{"formula": "Sn3S5Se", "sg": "P3m1, no. 156", "case": "-2.25% (0001) biaxial strain", "xc": "PBE+D3(BJ)", "direction-averaged hole mass mh (harmonic mean) [m_e]": 0.470, "strain-induced change in total energy [meV/atom]": 11.06, "average of the two in-plane principal stresses (tension taken as positive) [GPa]": -3.511}
{"formula": "B1 YN", "xc": "GGA-PBEsol", "remark": "doubtful: the gap is so narrow that the bands may be crossed or inverted", "calculated direct gap Eg,dir [eV]": 0.452, "lab value": "smallest direct gap = 1.45 eV (powder, optical absorption edge)"}